Compound	Symmetry	System	experiment	Theory	Remark	Result
Sn₄Cu	Ccce, no. 68	biaxial ε∥ = +3%, (010) plane	-	PBE	-	longest distance from Sn to its first shell of neighbours 3.475 Å; strain normal to the (010) plane -3.958 %
rock-salt ZnTe	Fm-3m	-	ZnTe (F-43m): band gap = 2.26 eV (298 K)	HSEsol	-	theoretical band gap 0.0 eV
RbBr2F	P4/mmm	-	-	PBEsol	-	elastic constant C44 -0.18 GPa
cubic caesium tin bromide	-	-	-	GW (G0W0@LDA)	-	theoretical band gap 1.1 eV
SnGe₂SiO₈	Imm2, no. 44	-	-	r2SCAN	-	volume 10 Å³/atom
TaW3	Fm-3m	-	-	PET-OMat-S (machine-learned potential)	-	lowest optical phonon at the zone centre (negative if imaginary) 168.7 cm⁻¹
cubic argentous oxide	-	-	-	PET-MAD-S 1.6 (machine-learned potential)	-	lowest optical phonon at the zone centre (negative if imaginary) 41.69 cm⁻¹
Ti₂PbBaO₆	P4mm, no. 99	-	-	PBE	-	formation energy -2.7 eV/atom
HfWO₄	P2/c, no. 13	-	-	PBEsol	doubtful: the average over energy may be far from the value at the Fermi level itself, and can even change the other way	density of states within about 0.4 eV of the Fermi level 0.233 states/eV per atom
trigonal Te	P3221	+1.6% uniaxial strain along [11-20]	-	PET-OMAD-S+D3(BJ) (machine-learned potential)	doubtful	energy relative to the unstrained cell -0.224 meV/atom; uniaxial stress, positive in tension -0.104 GPa
cubic barium titanium oxide	-	-	band gap = 3.41 eV (thermal gap from high-temperature equilibrium conductivity (above 600 C), conductivity minimum vs PO2)	HSE06	-	theoretical band gap 3.1 eV
PtSn4	Ccce	+3% uniaxial strain along [001]	PtSn4 (Ccce): a = 6.426, b = 11.381, c = 6.397 Å (diffraction, on the paper's own axes)	r2SCAN	-	lattice constant b 11.40 Å; density 9.142 g/cm³; mean distance to the nearest neighbour 2.803 Å; shortest distance from Sn to its first shell of neighbours 2.803 Å; longest distance from Sn to its first shell of neighbours 2.843 Å; mean transverse strain -0.586 %
AlGe2TaO6	Fm-3m	at 2.5 GPa	-	LDA	-	volume 11 Å³/atom
wurtzite Si₀.₅Ge₀.₅	-	-	-	r2SCAN	-	volume 21 Å³/atom
NbWCN	P3m1	-	-	rSCAN	-	volume 11 Å³/atom
Ga₂CuSiN₄	P6̄m2, no. 187	biaxial ε∥ = +0.75%, (0001) plane	-	PBEsol	-	volume 10 Å³/atom